Computed values

When magnesium zinc oxide (MgZnO<sub>2</sub>) [P4/mmm] (under biaxial strain of -2.25% in the (100) plane) is calculated with GW (G0W0 from PBE), the calculated direct band gap is 4.342 eV. As measured, MgZnO2 (alloy, P63mc) has a band gap of 4.5 eV (film).
We ran PBE+D3 on Si3As4 [P31c] (-3.6% biaxial strain in the (0001) plane, other dimensions held) (remark: doubtful: the gap is so narrow that the bands may be crossed or inverted) and found that its calculated direct band gap is 0.115 eV.
When indium gallium selenide (InGaSe<sub>2</sub>) [P-6m2] is calculated with GW (G0W0 from PBE), the calculated direct band gap is 1.120 eV.
We ran RPBE on lanthanum yttrium oxide (LaYO<sub>3</sub>) [P3m1] (uniaxial [1-100] strain of -2.25%, laterally clamped) and found that its calculated direct band gap is 4.563 eV.
We ran MS2 on ZrSiO4 [F-43m] and found that its calculated direct band gap is 5.227 eV.
When cubic perovskite CsPbF<sub>3</sub> is calculated with PBE+D3(BJ), the calculated direct band gap is 2.820 eV.
We ran HSE06@PBE on cadmium zinc telluride (Cd<sub>4</sub>ZnTe<sub>5</sub>) [Imm2] (under biaxial strain of -4.5% in the (001) plane) and found that its calculated direct band gap is 1.283 eV. In experiments on unstrained Cd4ZnTe5 (alloy, F-43m), the band gap is 1.57 eV (300 K, optical transmission cut-on).
We ran GW (G0W0 from PBE) on BaPbTiO4 [I4mm] and found that its calculated direct band gap is 3.581 eV.
We ran GGA-PBE on lead bismuth tantalum oxide (Pb<sub>2</sub>BiTaO<sub>6</sub>) [Amm2] (under biaxial strain of +0.8% in the (001) plane) and found that its calculated direct band gap is 2.032 eV.
We ran PBE0@PBE on I5 Mg4 P1 [P-62m] and found that its calculated direct band gap is 2.857 eV.
We ran HSE06@PBE on wurtzite MgO [P63mc] (+2.4% uniaxial strain along [0001]) and found that its calculated direct band gap is 5.133 eV. When unstrained MgO (rock-salt, Fm-3m) is measured, the band gap is 8.0 eV (approximate value).
When lead zirconium titanium oxide (Pb<sub>2</sub>ZrTiO<sub>6</sub>) [Amm2] is calculated with mBJ, the calculated direct band gap is 3.453 eV.
We ran GGA-PBE on Hf3Si3N8 [P-6] (on the lattice of Ge3Si3N8) and found that its calculated direct band gap is 1.309 eV.
We ran HSE06@PBE on tantalum oxide (Ta<sub>2</sub>O<sub>5</sub>) [I4/mmm] and found that its calculated direct band gap is 3.466 eV. When Ta2O5 (Amm2) is measured, the band gap is 4.0 eV (powder, diffuse reflectance).
When indium copper oxide (InCu<sub>7</sub>O<sub>4</sub>) [P2/m] is calculated with HSE06+D3(BJ), the calculated direct band gap is 1.363 eV.
When Ge3 N8 Si3 [P-6] (under biaxial strain of +2% in the (0001) plane) is calculated with HSE06@PBE, the calculated direct band gap is 3.955 eV.
When AlBN2 [R3m] (+1% biaxial strain in the (0001) plane) is calculated with HSE06@PBE, the calculated direct band gap is 5.394 eV.
When Ge1 O8 Si3 [C2] (-0.8% axial strain in the [100] direction) is calculated with GGA-PBEsol, the calculated direct band gap is 4.606 eV.
We ran HSE on potassium scandium tin oxide (KScSn<sub>2</sub>O<sub>6</sub>) [P4/mmm] and found that its calculated direct band gap is 3.473 eV.
We ran revTPSS on scandium indium nitride (Sc<sub>3</sub>In<sub>2</sub>N<sub>5</sub>) [I4/mmm] (under biaxial strain of -2% in the (001) plane) and found that its calculated direct band gap is 0.334 eV.
We ran HSE06@PBE on alpha-GeSe and found that its calculated direct band gap is 1.420 eV. Measurements on it find a smallest direct gap of 1.15 eV (single crystal, room-temperature absorption).
When strontium calcium titanium oxide (SrCaTi<sub>2</sub>O<sub>6</sub>) [I-42m] is calculated with PBE0, the calculated direct band gap is 4.417 eV.
We ran HSE06@PBE on MgPbO2 [P4mm] (on the lattice of MgSnO2) and found that its calculated direct band gap is 3.049 eV.
We ran HSE on Pb4GeSe3Te2 [Cm] (on the lattice of Pb4SnSe3Te2) and found that its calculated direct band gap is 0.767 eV.
We ran HSE03 on lutetium gallium aluminum oxide (Lu<sub>2</sub>GaAlO<sub>6</sub>) [R3] and found that its calculated direct band gap is 5.318 eV.
When S4 Se3 Zn7 [R3m] is calculated with mBJ, the calculated direct band gap is 2.942 eV.
When Ga2 Ge1 Mg1 N4 [Pmm2] (biaxially strained by +2% in the (001) plane, cell otherwise fixed) is calculated with HSE06@PBE, the calculated direct band gap is 2.177 eV.
We ran HSE06@PBE on B1 Ga1 P2 [P3m1] (biaxially strained by +1.6% in the (0001) plane, cell otherwise fixed) and found that its calculated direct band gap is 1.687 eV.
We ran PBE0@PBE on Mg2ZnO3 [P-3m1] and found that its calculated direct band gap is 4.907 eV.
When a sheet of W2Se3S (+3% uniaxial strain along a shortest lattice vector, other dimensions held) is calculated with GFN1-xTB (tight binding), the calculated direct band gap is 1.845 eV.
When As1 Hg1 In1 S3 [Cc] is calculated with PW91, the calculated direct band gap is 0.952 eV.
When gallium aluminum nitride (GaAlN<sub>2</sub>) [P4/mmm] is calculated with PBE0@PBE, the calculated direct band gap is 4.173 eV.